Simulation summary

| Crystal | Space group | Case | Method | Remark | Result | measured |
|---|---|---|---|---|---|---|
| cubic Laves phase LaNi₂ | - | - | r2SCAN, from the Fermi surface | - | average plasma frequency ωp 3.67 eV | - |
| rhombohedral Mg₃MoO₆ | No. 148 | - | vdW-DF-cx | - | enthalpy of formation -2.52 eV per atom | - |
| Ni31Si | I4/mmm | - | DFT (r2SCAN) | - | total magnetic moment per atom 0.67 μ_B/atom | - |
| Ag8CrSb7S8 | P1 | - | r2SCAN+rVV10 | - | computed band gap Eg 0.00 eV | - |
| rhombohedral KCaAsO₄ | No. 148 | - | r2SCAN+U, scaled to measurement | - | Mn²⁺ luminescence energy from r2SCAN+U 1.94 eV | - |
| monoclinic NaC₅H₂O₅N₃·2H₂O | No. 11 | - | hybrid DFT (HSE06) | - | computed direct band gap 3.47 eV; calculated density 1.60 g/cm³; energy above the convex hull of competing phases 460 meV atom⁻¹ | - |
| Heusler Pd₂MnIn | - | - | DFT (r2SCAN) | - | enthalpy of formation -0.56 eV per atom | - |
| tetragonal CdSiSb₂ | No. 122 | (102) face | r2SCAN+rVV10 | - | E_surf 0.63 J/m² | - |
| orthorhombic LuCuO₃ | No. 62 | (111) face | DFT (r2SCAN) | may be polar | E_surf 1.52 J/m² | - |
| cubic NiGaSn | No. 216 | (331) face, non-spin-polarized | r2SCAN+rVV10 | - | E_surf 1.30 J/m² | - |
| scheelite-type lead(II) molybdate | - | neutral oxygen vacancy | hybrid DFT (HSE06) | - | change in net magnetic moment per vacancy 0.00 μ_B | - |
| orthorhombic Sc₅As₄Te | No. 71 | (001) face | DFT (r2SCAN) | - | work function 3.52 eV | - |
| open-framework silicon (Si24) | - | - | hybrid DFT (HSE06) | - | computed direct band gap 1.09 eV | smallest direct gap = 1.51 eV (single crystal, optical absorption) |
| tetragonal Nb₂Se | No. 129 | (001) face | rev-vdW-DF2 | - | work function 4.20 eV | - |
| trigonal Pt₁₅AlSi₂₄ | No. 156 | Al as a dilute alloying solute | DFT (r2SCAN) | with the Al on Si | dopant solution energy -1.19 eV; dopant solution enthalpy ΔH_sol at the solid solubility limit -0.07 eV; volume change per dopant atom 1.0 Å^3; vacancy–solute binding energy Eb -0.28 eV | - |
| KInSb4 | Pnma | - | r2SCAN+rVV10 | - | cell volume per atom 34.8 Å^3/atom | - |
| monoclinic Al₂Ge₂O₇ | No. 15 | (111̄) face, slab: large | learned potential, on a structure that it relaxed and DFT didn't | - | OH adsorption energy from a machine learning potential (structure relaxed with that potential, not DFT) 1.38 eV | - |
| orthorhombic Ca₃Mo₂O₇ | No. 36 | - | DFT (r2SCAN) | - | B0 157 GPa | - |
| monoclinic Mg₄ScAl₃Cr₄S₁₆ | No. 10 | - | hybrid DFT (HSE06) | - | calculated density 2.93 g/cm³; energy above the convex hull of competing phases 11 meV atom⁻¹ | - |
| orthorhombic calcium metatantalate (CaTa₂O₆) | No. 62 | - | evGW0 | - | computed band gap Eg 5.84 eV | CaTa2O6 (phase not stated): band gap = 4.0 eV |
| hexagonal PaFeAl | No. 189 | - | DFT (r2SCAN) | - | largest atomic magnetic moment 1.75 μ_B; saturation magnetisation μ_0M_s 0.10 T; Fermi-level spin polarization magnitude 1 %; lowest energy among non-FM spin configurations, referenced to FM 19 meV per magnetic atom | - |
| trigonal scandium tellurate (Sc₂TeO₆) | No. 150 | neutral oxygen vacancy | DFT (r2SCAN) | - | change in net magnetic moment per vacancy 0.00 μ_B | - |
| orthorhombic MgSiAsP | No. 24 | - | r2SCAN+rVV10, with faces that a learned potential relaxed and DFT didn't | - | nanoparticle formation energy ΔEf at a size of 5 nm, using slab models relaxed only with a machine-learned interatomic potential -0.288 eV per atom | - |
| tetragonal Mn₅SiB₂ | No. 140 | (001) face, slab: large | RPBE | - | hydrogen adsorption energy calculated with the RPBE functional -0.42 eV; sulfur adsorption energy calculated with the RPBE functional -2.39 eV; ΔE_H* − ΔE_S* (RPBE) 1.96 eV | - |